First-principles data

With DFT-r2SCAN, we obtain for KTaSiS5 (space group P1, triclinic) an electronic permittivity of 5.97. Calculations on LiCdAsS3 (space group Cc, monoclinic) with DFT-r2SCAN yield a density of 3.67 g/cm³, an energy above competing phases of 17 meV/atom and a cohesive energy of 3.12 eV/atom. Calculations on InMo6S8 (space group R-3) with r2SCAN, from the optical spectrum yield a plasma energy of the free electrons of 1.66 eV. With DFT-HSE06, we obtain for SbBr3 (space group R3c, rhombohedral) a calculated band gap of 3.0 eV. With optB86b-vdW, we obtain for SbI2F6 (space group Fmmm, orthorhombic) a formation energy of -1.7 eV per atom. With r2SCAN+rVV10, we obtain for K4AgSnBi2 (space group Pma2, orthorhombic) a net magnetic moment of 0.0 μB per atom. With DFT-r2SCAN, we obtain for SrLuRuH5 (space group Imm2, orthorhombic) a density of 6.52 g/cm³, an energy above competing phases of 126 meV/atom and a cohesive energy of 3.57 eV/atom. Calculations on YCuP2 (space group P2_1/m, monoclinic) with phonons alone in r2SCAN, at 300 K yield a mean free path of electrons at 300 K in r2SCAN of 15.9 nm. With r2SCAN+rVV10, we obtain for SbS2 (space group C2/m, monoclinic) (gap: HSE06, wavelength: 589, thickness: 500) a calculated Kane energy of the transition across the least direct gap of 0.65 eV. Calculations on Cs2HfCl6 (space group Fm-3m, cubic) with DFT-HSE06 yield a calculated least direct gap of 5.53 eV. As measured, it has an optical gap of 5.6 eV (powder, photoluminescence excitation maximum of the intrinsic 375 nm emission). With DFT-HSE06, we obtain for Ti2O4·3H2O (space group C2) a calculated band gap of 4.7 eV. Calculations on CsCeIO6 (space group P312, trigonal) with DFT-HSE06 yield a calculated least direct gap of 3.70 eV.